rock-salt SnSe(001) surface (#225) (slab thickness = 12.1 Å) was studied in r2SCAN meta-GGA, where its theoretical VBM–CBM gap equals 0.72 eV. In the lab, bulk SnSe (orthorhombic GeS type, Pnma) shows a band gap of 0.9 eV.